DFT results

Calculations on Tl7Bi (I4/mmm) with the RPA on formation and cohesion (on r²SCAN's orbitals) yield a cohesive energy E$_{coh}$ from ACFDT-RPA of 2.26 eV atom⁻¹ and a RPA formation energy of 0.00 eV atom⁻¹. When Tl7Bi (phase not stated) is measured, the formation enthalpy is -23 kJ/mol (298 K).

Calculations on LiGaS2 (Pna21) with the RPA on formation and cohesion (on r²SCAN's orbitals) yield a cohesive energy E$_{coh}$ from ACFDT-RPA of 3.63 eV atom⁻¹ and a RPA formation energy of -1.23 eV atom⁻¹.

Calculations on Li$_{6}$Nb$_{2}$O$_{7}$ (P$\bar{1}$) with the RPA on formation and cohesion (on r²SCAN's orbitals) yield a cohesive energy E$_{coh}$ from ACFDT-RPA of 5.07 eV atom⁻¹ and a RPA formation energy of -2.42 eV atom⁻¹.

Calculations on Ca$_{2}$CuIn$_{3}$ (Cm) with the RPA on formation and cohesion (on r²SCAN's orbitals) yield a cohesive energy E$_{coh}$ from ACFDT-RPA of 2.66 eV atom⁻¹.

With the RPA on formation and cohesion (on r²SCAN's orbitals), we obtain for Zr$_{5}$Bi (Cmmm) a cohesive energy E$_{coh}$ from ACFDT-RPA of 5.55 eV atom⁻¹.

Calculations on SrHI (P4/nmm) with the RPA on formation and cohesion (on r²SCAN's orbitals) yield a cohesive energy E$_{coh}$ from ACFDT-RPA of 3.06 eV atom⁻¹ and a RPA formation energy of -1.38 eV atom⁻¹.

Calculations on LiMgPdSn-type MnFeCoGa with the RPA on formation and cohesion (on r²SCAN's orbitals) yield a cohesive energy E$_{coh}$ from ACFDT-RPA of 3.49 eV atom⁻¹.

Calculations on rock-salt PbTe (Fm-3m) with the RPA on formation and cohesion (on r²SCAN's orbitals) yield a cohesive energy E$_{coh}$ from ACFDT-RPA of 3.07 eV atom⁻¹ and a RPA formation energy of -0.462 eV atom⁻¹. In the lab, it shows a cohesive energy of 465 kJ/mol (heats of formation) and a formation enthalpy of -70.6 kJ/mol (at 298 K).

Calculations on geikielite (MgTiO3) (R-3) with the RPA on formation and cohesion (on r²SCAN's orbitals) yield a cohesive energy E$_{coh}$ from ACFDT-RPA of 5.86 eV atom⁻¹.

Calculations on Hf$_{2}$N (Pnnm) with the RPA on formation and cohesion (on r²SCAN's orbitals) yield a cohesive energy E$_{coh}$ from ACFDT-RPA of 7.05 eV atom⁻¹ and a RPA formation energy of -1.23 eV atom⁻¹.

With the RPA on formation and cohesion (on r²SCAN's orbitals), we obtain for InGeSe (R-3m) a cohesive energy E$_{coh}$ from ACFDT-RPA of 3.31 eV atom⁻¹ and a RPA formation energy of -0.408 eV atom⁻¹.

With the RPA on formation and cohesion (on r²SCAN's orbitals), we obtain for calcite-type SrCO$_{3}$ a cohesive energy E$_{coh}$ from ACFDT-RPA of 5.61 eV atom⁻¹ and a RPA formation energy of -2.41 eV atom⁻¹. Experiment gives SrCO3 (Pnma) a formation enthalpy of -1218.4 kJ/mol (298 K).

Calculations on AsSe$_{2}$ (C2) with the RPA on formation and cohesion (on r²SCAN's orbitals) yield a cohesive energy E$_{coh}$ from ACFDT-RPA of 2.64 eV atom⁻¹ and a RPA formation energy of -0.12 eV atom⁻¹.

With the RPA on formation and cohesion (on r²SCAN's orbitals), we obtain for Nb$_{3}$GaC (Cmcm) a cohesive energy E$_{coh}$ from ACFDT-RPA of 6.73 eV atom⁻¹ and a RPA formation energy of -0.59 eV atom⁻¹.

Calculations on HfTi3N (Pm-3m) with the RPA on formation and cohesion (on r²SCAN's orbitals) yield a cohesive energy E$_{coh}$ from ACFDT-RPA of 5.66 eV atom⁻¹.

Calculations on Pd$_{4}$Zn$_{3}$Al (I4/mmm) with the RPA on formation and cohesion (on r²SCAN's orbitals) yield a cohesive energy E$_{coh}$ from ACFDT-RPA of 3.31 eV atom⁻¹ and a RPA formation energy of -0.70 eV atom⁻¹.